DFT results

In the lab, CdTe (cubic, F-43m) shows an electron affinity of 4.28 eV. r²SCAN predicts that the (10-10) surface plane of wurtzite CdTe (15.9 Å film) has an electron affinity of 3.98 eV.
PBE predicts that a 2D sheet of SSeW (R3m) (1 layer) (remark: doubtful) has an electron affinity of 3.98 eV.
PBEsol gives the (10-10) surface plane of ordered Sn0.25Si0.25Ge0.5 (P6_3mc) (7.1 Å film, hydrogen-capped) an electron affinity of 3.81 eV.
Measurements on MoTe2 (P63/mmc) find an electron affinity of 4.14 eV (film, 5.6 nm, UPS valence edge combined with the Tauc gap). LDA gives a 2D sheet of hexagonal MoTe2 (3 layers) an electron affinity of 4.21 eV.
PBE predicts that the (100) surface plane of As3Ga2In (Imm2) (8.1 Å film) has an electron affinity of 3.88 eV.
Experimentally, BN (cubic, F-43m) has an electron affinity of -0.3 eV. HSE06 predicts that a 2D sheet of BN (P-6m2) (1 layer) has an electron affinity of 0.96 eV.
HSE06@PBE gives the (100) surface plane of ordered Sn0.25Si0.75 (Pmn2_1) (4.0 Å film, hydrogen-capped) an electron affinity of 2.74 eV.
HSEsol gives the (110) surface plane of PTa (I4_1md) (8.3 Å film) (remark: doubtful: the step to a band edge, which was taken from another method's bands, may not hold here) an electron affinity of 3.95 eV.
LDA gives the (001) surface plane of PdPtS2Se2 (P2_1/c) (8.4 Å film) an electron affinity of 4.94 eV.
PBEsol predicts that a sheet of Sn3S4Se2 (remark: doubtful) has an electron affinity of 5.12 eV.
HSE06 predicts that a 2D sheet of Cl3Cr has an electron affinity of 4.65 eV.
r²SCAN predicts that the (100) surface plane of matlockite-type BaFI (P4/nmm) (11.5 Å film) has an electron affinity of 1.03 eV.
PBE predicts that the (100) surface plane of HInO2 (Pmn2_1) (6.7 Å film) has an electron affinity of 5.08 eV.
optB86b-vdW predicts that a 2D sheet of ordered Hf0.5Zr0.5SSe (C2/m) (1 layer) has an electron affinity of 5.42 eV.
PBE+D3 predicts that a 2D sheet of ordered InSe0.5S0.5 (Pm) (1 layer) has an electron affinity of 4.52 eV.
PBE gives the (110) surface plane of ordered Ge0.5Si0.5O2 (I4_1md) (6.5 Å film) an electron affinity of 5.62 eV.
r²SCAN+D4 gives the (110) surface plane of In2NP (Pmc2_1) (16.6 Å film) an electron affinity of 4.75 eV.
PBEsol+D3(BJ) predicts that the (110) surface plane of chalcopyrite As2MgSn (8.7 Å film) has an electron affinity of 4.29 eV.
PBE gives the (11-20) surface plane of CuLiS (P6_3/mmc) (3.9 Å film) an electron affinity of 1.80 eV.
HSEsol gives the (11-20) surface plane of ordered Sc0.5Al0.5N (R3m) (9.7 Å film) an electron affinity of 1.84 eV.
PW91 gives the (110) surface plane of zinc blende Si0.5Ge0.5 (F-43m) (9.9 Å film, hydrogen-capped) an electron affinity of 3.37 eV.
Measurements on InN (P63mc) find an electron affinity of 5.8 eV (approximate value). r²SCAN predicts that the (10-10) surface plane of InN (15.3 Å film) has an electron affinity of 4.94 eV.
PBE+D3(BJ) predicts that a 2D sheet of In3SSeTe (Cm) (3 layers) (remark: doubtful) has an electron affinity of 4.46 eV.
PBE+D3(BJ) predicts that a 2D sheet of ordered GaTe0.5Se0.5 (P3m1) (2 layers) (remark: doubtful) has an electron affinity of 4.49 eV.